Calculated properties

Crystal, Space group, experimental value, Functional, Volume [Å³ per atom]
IrPdCo2Si2, P4mm, -, DFT-PBEsol, 12
ordered Sn0.5Si0.5, Cm, -, DFT (r2SCAN), 27
Mg4In3Ga2, C2/m, -, DFT (r2SCAN), 21
perovskite YScO3, -, -, DFT (r2SCAN), 12
SnSi2N4, Pm, -, DFT (r2SCAN), 12
ScSnO2, R-3m, -, MACE-MPA-0 (machine-learned potential), 15
Mg3RhGa2, Immm, -, DFT-PBEsol, 18
BaRuAsF, P4/nmm, -, PET-MAD-S 1.6 (machine-learned potential), 21
La2Pd4ZnHg3, C222, -, DFT (r2SCAN), 22
Ba3SrZr2S4Te4, Amm2, -, PET-OMat-S+D3(BJ) (machine-learned potential), 30
CsKSiF6, F-43m, -, BLYP, 19
orthorhombic perovskite LaGaO3, -, volume = 11.74 Å³/atom (diffraction), hybrid DFT (HSE06), 12
Zr2Pt2AlBi, I-42d, -, DFT-PBEsol, 21
CN, Pnnm, -, PET-MAD-S 1.6+D3(BJ) (machine-learned potential), 6
TaRu2In, P4/mmm, -, DFT (r2SCAN), 16
Zn2Cd4S5Se, P1, -, Stillinger-Weber (force field), 24
Y6FeSn2, P-62m, -, PET-OMat-S (machine-learned potential), 27
Cs2Rb2RhO4, Cm, -, MACE-MPA-0 (machine-learned potential), 24
Nb2TiGe2, P4/mbm, -, DFT (r2SCAN), 16
HgGeS, Pmn21, -, DFT (r2SCAN), 26
PdFe5Pt, Cm, -, EAM (force field), 12
Mg2InY3Zn3, Amm2, -, PET-OMAD-S (machine-learned potential), 22
ScSb3Se4TeS, Pm, -, rev-vdW-DF2, 27
Ru3Rh, Imm2, -, MACE-MPA-0 (machine-learned potential), 14